compound  symmetry  case  functional  remark  result  experimental value
tetragonal ZrAu2 intermetallic  I4/mmm, tetragonal  (100)-oriented surface, thickness t = 5.3 Å  DFT (LDA)  -  work function 4.06 eV  -
MgCd2ZnTe4  R3m  -  DFT (r2SCAN)  -  lattice parameter along the a axis 9.076 angstrom; c 44.65 angstrom  -
monoclinic Au3Ag8 intermetallic  C2/m, monoclinic  (100)-oriented surface, thickness t = 4.4 Å  HISS  doubtful  work function 4.42 eV  -
monoclinic chromium manganese oxide Cr3MnO8  Cm, monoclinic  -  r2SCAN0  -  highest spin magnetic moment among all atomic sites 2.715 Bohr magnetons  -
trigonal Mo2Zn intermetallic  P-3m1, trigonal  -  DFT-PBEsol  -  electronic density of states near the Fermi level (within about 0.2 eV) 0.394 states/eV per atom; Fermi-surface average of vF 5.710 10⁵ m/s; Voigt–Reuss–Hill shear modulus 69.62 GPa; isotropic Young's modulus in the Voigt–Reuss–Hill (VRH) scheme 188.8 GPa; elastic stiffness coefficient c11 357.2 GPa; elastic stiffness coefficient c12 173.3 GPa  -
monoclinic calcium silver oxide CaAgO2  C2/m, monoclinic  -  SevenNet-l3i5 (machine-learned potential)  -  bulk modulus 82 GPa  -
hexagonal MoSeTe  P6_3mc, hexagonal  -  DFT (LDA)  -  calculated lowest direct bandgap 1.225 eV  -
Mg3Y3CuGe2  P-62m  neutral Y vacancy, 27-atom cell, from the pure elements  hybrid DFT (HSE06)  doubtful: it includes the strain energy of another functional's geometry  energy of formation 3.11 eV  -
CsCuCdS2  Cmme  -  DFT-PBEsol  doubtful  mh* (harmonic average over directions) 1.260 m0  -
B1 cadmium(II) sulfide  -  -  DFT-PBEsol  -  cell volume per atom 19.7 Å^3/atom  CdS (F-43m): volume = 24.81 Å³/atom (diffraction)
rhombohedral cadmium(II) chloride  R-3m, rhombohedral  -  rev-vdW-DF2  -  cell volume per atom 24.9 Å^3/atom  volume = 24.94 Å³/atom (diffraction)
Cd3Zn2S2Se3  R3m  -  hybrid DFT (HSE06)  -  formation energy from the elements -0.79 eV/atom  -
monoclinic Ga8Te3Se5  Cm, monoclinic  -  PET-OMAD-S+D3(BJ) (machine-learned potential)  -  bulk modulus 36 GPa  -
trigonal SbTe  P-3m1, trigonal  Sn_{Sb} defect (site 1 of 3), 1 out of 24  r2SCAN+D3(BJ)  -  lattice parameter along the a axis 4.286 angstrom; c 24.21 angstrom; average bond length at the dopant site (6 nearest neighbors) 3.109 angstrom; ΔV_atom/V_atom -0.570 %  -
Zn2GaPN4  I-4  -  vdW-DF2  -  mh* (harmonic average over directions) 1.074 m0  -
monoclinic copper zinc germanide Cu6Zn5Ge  P2/m, monoclinic  -  DFT (LDA)  -  electronic density of states near the Fermi level (within about 0.4 eV) 0.238 states/eV per atom  -
Pt4Pd4Bi  I4/mmm  -  DFT-PBEsol  -  electronic density of states near the Fermi level (within about 0.2 eV) 1.018 states/eV per atom; Voigt–Reuss–Hill shear modulus 52.68 GPa; isotropic Young's modulus in the Voigt–Reuss–Hill (VRH) scheme 145.8 GPa; elastic stiffness coefficient c11 277.0 GPa; elastic stiffness coefficient c12 154.1 GPa; elastic stiffness coefficient c13 191.8 GPa  -
rhombohedral tantalum titanium carbide Ta5Ti3C8  R3m, rhombohedral  -  DFT-PBEsol  -  electronic density of states near the Fermi level (within about 0.4 eV) 0.288 states/eV per atom  -
V3W2Al  P4/mmm  -  DFT-PBEsol  -  elastic stiffness coefficient c33 320.9 GPa; elastic stiffness coefficient c44 75.32 GPa; ν_VRH 0.316; isotropic aggregate VP 5.545 km/s; aggregate shear-wave velocity VS 2.874 km/s; Debye temperature ΘD from the average sound velocity 395.7 K  -
monoclinic Zr4Se3Te5  Pm, monoclinic  sheet, number of layers: 1  DFT (LDA)  -  electronic density of states near the Fermi level (within about 0.2 eV) 0.238 states/eV per atom  -
triclinic cadmium mercury oxide CdHg5O6  P-1, triclinic  -  PBEsol+D3  doubtful  mh* (harmonic average over directions) 1.188 m0  -
orthorhombic hafnium niobium nitride HfNbN2  Pbcm, orthorhombic  (010)-oriented surface, thickness t = 10.5 Å  HISS+SOC  -  calculated energy gap 0.00 eV  -
trigonal chromium selenide bromide  P3m1, trigonal  sheet, number of layers: 1  rVV10+SOC  -  magnetic moment per atom 1.00 μ_B/atom  -
monoclinic Cs2Al2P2S  C2/m, monoclinic  (010)-oriented surface, thickness t = 9.9 Å  HISS+SOC  -  calculated energy gap 2.56 eV  -
orthorhombic magnesium cadmium mercury telluride MgCd2Hg2Te5  Imm2, orthorhombic  -  vdW-DF-C09  -  calculated lowest direct bandgap 0.387 eV  -
K4BaU3O12  Im-3m  V substituting for U, 1 in 6  TASK  -  net spin magnetization integrated over the cell 1 Bohr magnetons; highest spin magnetic moment among all atomic sites 0.178 Bohr magnetons  -
tetragonal hafnium niobium titanium carbide HfNbTi3C5  I4mm, tetragonal  -  SevenNet-0 (machine-learned potential)  -  formation energy from the elements -0.85 eV/atom  -
D024 TiPt3  P63/mmc  W substituting for Ti (site 1 of 2), 1 in 8  WC  -  electronic density of states near the Fermi level (within about 0.4 eV) 0.609 states/eV per atom  -
orthorhombic V2Pt3Pd intermetallic  Cmmm, orthorhombic  (100)-oriented surface, thickness t = 7.7 Å  DFT-PBEsol  -  surface energy per unit area 2.50 J/m^2  -
TaPd  P4/nmm  Ga substituting for Pd, 1 in 16  SCAN+rVV10  -  electronic density of states near the Fermi level (within about 0.4 eV) 0.624 states/eV per atom  -
PtNi5Sn2  I4/mmm  Ge substituting for Sn, 1 in 8  DFT (r2SCAN)  -  electronic density of states near the Fermi level (within about 0.4 eV) 0.676 states/eV per atom  -
anti-CdCl2-type cesium monoxide  -  (11-20)-oriented surface, thickness t = 6.2 Å  DFT (LDA)  -  electron affinity (EA) 1.96 eV  Cs2O (R-3m): electron affinity = 0.6 eV (n-type)